DFT results

Crystal & Space group & Functional & Cell volume per atom [Å3/atom] & measured \\
\hline
TbAgTe2 & P212121 & DFT (r2SCAN) & 30 & - \\
RbLuF$_{4}$ & Cmcm, orthorhombic & PBE0 & 21 & - \\
LiAuGa & P63/mmc & DFT (r2SCAN) & 16 & - \\
KMnInAs$_{2}$ & P3m1, trigonal & DFT (r2SCAN) & 27 & - \\
SrGaN & P4/nmm & rev-vdW-DF2 & 19 & - \\
CaMg$_{2}$Hg & Cmcm, orthorhombic & DFT (r2SCAN) & 25 & - \\
Bi3SCl7 & P3m1 & r²SCAN+rVV10 & 30 & - \\
HfSnTe4 & Cmc21, orthorhombic & HSE06+D3 & 29 & - \\
BaAcTe$_{2}$ & R$\bar{3}$m, rhombohedral & r²SCAN+rVV10 & 40 & - \\
K2Si2O5 & R32 & DFT (r2SCAN) & 17 & K2Si2O5 (Cc): volume 15.15 Å³/atom (150 K, diffraction) \\
Sc2CO & R-3m & DFT (r2SCAN) & 16 & - \\
GaRhO$_{3}$ & C2/m, monoclinic & DFT (r2SCAN) & 11 & - \\